Computed values

With PBE, we obtain for TeSbBr (P-6m2) (remark: doubtful: it includes the strain energy of another functional's geometry) an enthalpy of formation of 0.1 eV atom⁻¹. Calculations on γ′-TiCo3 with MACE-MPA-0 (machine-learned potential) yield a cell volume per atom of 12 Å3/atom. Measurements on it find a volume of 11.80 Å³/atom (diffraction). With SevenNet-l3i5 (machine-learned potential), we obtain for Co3Fe (Pm-3m) (on the lattice of Pt3Fe) a polycrystalline longitudinal sound velocity of 4.397 km s⁻¹, an aggregate shear-wave velocity VS of 2.086 km s⁻¹ and a Debye temperature from elastic wave velocities of 284.6 K. With SevenNet-l3i5 (machine-learned potential), we obtain for hafnium zirconium titanium oxide (HfZrTi2O8) (P422) an enthalpy of formation of -3.2 eV atom⁻¹. Calculations on Cd4SeTe3 (P3m1) (+2% biaxial strain in the (0001) plane) with r²SCAN yield a cell volume per atom of 34 Å3/atom. Calculations on hafnium aluminum carbide (Hf3Al3C5) (P63/mmc) with PBEsol yield a cell volume per atom of 12 Å3/atom. Calculations on gallium aluminum nitride (Ga2AlN3) (Immm) (uniaxial strain ε = -2% along [100]) with PBEsol yield a cell volume per atom of 9 Å3/atom. With HSE06, we obtain for CdHgSTe (R3m) (biaxially strained by +3% in the (0001) plane) a calculated lowest direct bandgap of 0.226 eV. Calculations on hafnium molybdenum oxide (HfMoO5) (C2/m) with r²SCAN yield a cell volume per atom of 14 Å3/atom. With PBEsol, we obtain for FeCoPdRu (Pmmm) a theoretical density of 10.83 g/cm³, an avg. NN distance rNN of 2.573 Å, an a-axis lattice constant of 3.559 Å, a unit cell dimension b of 3.716 Å, a lattice constant c of 3.736 Å and an avg. NN distance at the Ru site (12 neighbors) of 2.596 Å. Calculations on gallium aluminum phosphide (Ga5AlP6) (R3) with HSE06@PBE yield a calculated Eg of 2.2 eV. With LDA, we obtain for a sheet of NiBr2 (on the lattice of NiCl2) a magnetic moment of 0.7 μ_B/atom. With PBEsol, we obtain for a sheet of NiPS3 (remark: not the ground state) a largest single-site spin moment (m_max) of 1.066 Bohr magnetons. Calculations on barium indium hafnium oxide (BaIn2HfO6) (P4/mmm) with PBEsol yield an enthalpy of formation of -1.9 eV atom⁻¹. Calculations on YScIn2N4 (Cm) with GLLB-SC yield a hole effective mass mh* harmonically averaged over directions of 0.688 m_e. With MEAM (force field), we obtain for the Mn-Co-Ni compound MnCoNi2 (Pmm2) (biaxially strained by -4.5% in the (001) plane) a total energy per atom referenced to zero strain of 36.75 meV/atom and an avg. in-plane stress (+ = tension) of -12.48 GPa. With vdW-DF, we obtain for orthorhombic nickel monogermanide (biaxially strained by +0.75% in the (001) plane) a mean density of states in a window of roughly ±0.2 eV centred on EF of 0.320 states/eV per atom. With PBE, we obtain for chromium tantalum carbide (CrTaC2) (P4/mmm) an enthalpy of formation of -0.2 eV atom⁻¹. With PBEsol, we obtain for ilmenite nickel titanium oxide a largest single-site spin moment (m_max) of 1.538 Bohr magnetons. As measured, it has an ordered moment of 2.25 μB (powder, for Ni, neutron diffraction). With vdW-DF-cx, we obtain for B5AlN6 (P31m) a conduction-band effective mass of 0.45 m_e. Calculations on SnGe3Si2N8 (Pm) (biaxially strained by +2% in the (001) plane) with PBEsol yield an a-axis lattice constant of 8.130 Å, a unit cell dimension b of 3.133 Å, a lattice constant c of 8.024 Å, a theoretical density of 4.753 g/cm³, an avg. NN distance rNN of 1.808 Å and a minimum first-shell coordination distance d_min of N of 1.706 Å. Calculations on ordered In0.5Ga0.5N (R3m) with HSE06 yield a calculated Eg of 1.0 eV. Experimentally, In0.5Ga0.5N (alloy, wurtzite, P63mc) has a band gap of 1.75 eV (film, 295 K, optical absorption). Calculations on PdNi (R-3m) (+1.5% biaxial strain in the (0001) plane, other dimensions held) with CHGNet 0.3.0 (machine-learned potential) yield a total energy per atom referenced to zero strain of 6.890 meV/atom and an avg. in-plane stress (+ = tension) of 5.047 GPa. Calculations on Al2PAs (R3m) (+1% uniaxial strain along [0001], other dimensions held) with HSE06@PBE yield a calculated Eg of 2.0 eV.